DFT results

NaNiIO6 (P312)
functional: HSE06 hybrid DFT
ion-clamped dielectric constant: 4.32
refractive index n: 2.08
optical anisotropy Δn: 0.658
R (below Eg): 0.123
electronic polarizability αe: 13.7 Å³ per formula unit

ZnO (P3m1)
functional: HSE06 hybrid DFT
ion-clamped dielectric constant: 3.75
refractive index n: 1.94
optical anisotropy Δn: 0.011
R (below Eg): 0.102
electronic polarizability αe: 2.70 Å³ per formula unit
expt.: ZnO (P63mc): electronic permittivity 3.7, refractive index 2.008 (298 K); ZnO (zincite, P63mc): size of the birefringence 0.016 (at 589 nm, uniaxial positive)

Ba2Y2O5 (P4/mmm, #123)
functional: r2SCAN meta-GGA
remark: has imaginary modes
ion-clamped dielectric constant: 3.93
refractive index n: 1.98
optical anisotropy Δn: 0.027
R (below Eg): 0.108
electronic polarizability αe: 19.1 Å³ per formula unit
highest LO frequency of the IR-active modes: 745 cm-1

trirutile Ta2VO6
functional: HSE06 hybrid DFT
ion-clamped dielectric constant: 5.55
refractive index n: 2.36
optical anisotropy Δn: 0.227
R (below Eg): 0.163
electronic polarizability αe: 15.0 Å³ per formula unit

Sr3WO6 (R-3, #148)
functional: HSE06 hybrid DFT
ion-clamped dielectric constant: 3.44
refractive index n: 1.85
optical anisotropy Δn: 0.038
R (below Eg): 0.090
electronic polarizability αe: 17.1 Å³ per formula unit

Ag2Zn(CO3)2 (R-3)
functional: r2SCAN meta-GGA
ion-clamped dielectric constant: 3.62
vibrational part of the static dielectric constant: 7.40
refractive index n: 1.90
optical anisotropy Δn: 0.247
R (below Eg): 0.097
electronic polarizability αe: 13.6 Å³ per formula unit

YNi(SO4)(OH)3 (Pnma, #62)
functional: r2SCAN+U and HSE06
ion-clamped dielectric constant: 2.87
vibrational part of the static dielectric constant: 5.36
refractive index n: 1.69
optical anisotropy Δn: 0.017
R (below Eg): 0.066
electronic polarizability αe: 11.9 Å³ per formula unit

RhSbTe (P2_13, #198)
functional: r2SCAN meta-GGA
ion-clamped dielectric constant: 23.2
vibrational part of the static dielectric constant: 6.31
refractive index n: 4.81
optical anisotropy Δn: 0.000
R (below Eg): 0.430
electronic polarizability αe: 14.1 Å³ per formula unit

BaZr(BO3)2 (R-3c)
functional: r2SCAN meta-GGA
ion-clamped dielectric constant: 3.27
vibrational part of the static dielectric constant: 9.23
refractive index n: 1.81
optical anisotropy Δn: 0.142
R (below Eg): 0.083
electronic polarizability αe: 13.5 Å³ per formula unit

ZnGa2Se2S2 (P1)
functional: r2SCAN meta-GGA
ion-clamped dielectric constant: 6.11
vibrational part of the static dielectric constant: 3.10
refractive index n: 2.47
optical anisotropy Δn: 0.049
R (below Eg): 0.180
electronic polarizability αe: 23.8 Å³ per formula unit

alpha-BeH2
functional: r2SCAN meta-GGA
ion-clamped dielectric constant: 3.13
vibrational part of the static dielectric constant: 1.30
refractive index n: 1.77
optical anisotropy Δn: 0.041
R (below Eg): 0.077
electronic polarizability αe: 2.31 Å³ per formula unit
expt.: BeH2 (phase not stated): refractive index 1.648 (at 589 nm)

K2SnO3 (Pnma, #62)
functional: HSE06 hybrid DFT
ion-clamped dielectric constant: 2.83
refractive index n: 1.68
optical anisotropy Δn: 0.115
R (below Eg): 0.065
electronic polarizability αe: 9.46 Å³ per formula unit

Pb6(BAs4O16)(AsO4) (P-4, #81)
functional: HSE06 hybrid DFT
ion-clamped dielectric constant: 3.61
refractive index n: 1.90
optical anisotropy Δn: 0.009
R (below Eg): 0.096
electronic polarizability αe: 56.5 Å³ per formula unit

hexagonal CoO
functional: HSE06 hybrid DFT
ion-clamped dielectric constant: 4.28
refractive index n: 2.07
optical anisotropy Δn: 0.018
R (below Eg): 0.121
electronic polarizability αe: 2.98 Å³ per formula unit
expt.: CoO (B1, Fm-3m): refractive index 2.33 (at 589 nm); CoO (Fm-3m): electronic permittivity 4.98 (295 K, infrared reflectivity)

Tl4PbTe3 (I4/mcm, #140)
functional: r2SCAN and r2SCAN+rVV10
remark: has imaginary modes
ion-clamped dielectric constant: 19.1
refractive index n: 4.37
optical anisotropy Δn: 0.030
R (below Eg): 0.394
electronic polarizability αe: 52.9 Å³ per formula unit
highest LO frequency of the IR-active modes: 107 cm-1

ZnZr(SO4)3 (R3c, #161)
functional: r2SCAN meta-GGA
remark: has imaginary modes
ion-clamped dielectric constant: 2.66
refractive index n: 1.63
optical anisotropy Δn: 0.023
R (below Eg): 0.057
electronic polarizability αe: 21.2 Å³ per formula unit
highest LO frequency of the IR-active modes: 1324 cm-1

CaCoGe2O6 (C2/c, #15)
functional: HSE06 hybrid DFT
ion-clamped dielectric constant: 3.37
refractive index n: 1.84
optical anisotropy Δn: 0.040
R (below Eg): 0.087
electronic polarizability αe: 12.6 Å³ per formula unit

cubic LaGaO3
functional: r2SCAN meta-GGA
ion-clamped dielectric constant: 4.78
vibrational part of the static dielectric constant: 85.1
refractive index n: 2.19
optical anisotropy Δn: 0.000
R (below Eg): 0.138
electronic polarizability αe: 7.76 Å³ per formula unit

Pb2CdUO6 (P2_1/c, #14)
functional: r2SCAN meta-GGA
ion-clamped dielectric constant: 5.64
vibrational part of the static dielectric constant: 34.3
refractive index n: 2.37
optical anisotropy Δn: 0.088
R (below Eg): 0.166
electronic polarizability αe: 22.3 Å³ per formula unit

fergusonite ErTaO4 (C2/c, #15)
functional: r2SCAN meta-GGA
ion-clamped dielectric constant: 4.32
vibrational part of the static dielectric constant: 14.3
refractive index n: 2.08
optical anisotropy Δn: 0.120
R (below Eg): 0.123
electronic polarizability αe: 9.00 Å³ per formula unit

LiSi2N3 (Cmc2_1, #36)
functional: HSE06 hybrid DFT
ion-clamped dielectric constant: 3.96
refractive index n: 1.99
optical anisotropy Δn: 0.040
R (below Eg): 0.110
electronic polarizability αe: 6.89 Å³ per formula unit

TlBi2Cl7 (P-1, #2)
functional: HSE06 hybrid DFT
ion-clamped dielectric constant: 4.12
refractive index n: 2.03
optical anisotropy Δn: 0.087
R (below Eg): 0.116
electronic polarizability αe: 34.7 Å³ per formula unit

HfOS (P2_13, #198)
functional: r2SCAN meta-GGA
ion-clamped dielectric constant: 6.52
vibrational part of the static dielectric constant: 8.84
refractive index n: 2.55
optical anisotropy Δn: 0.000
R (below Eg): 0.191
electronic polarizability αe: 7.09 Å³ per formula unit

C18H18CoN4O6 (P-1, #2)
functional: HSE06 hybrid DFT
ion-clamped dielectric constant: 2.80
refractive index n: 1.67
optical anisotropy Δn: 0.262
R (below Eg): 0.064
electronic polarizability αe: 39.2 Å³ per formula unit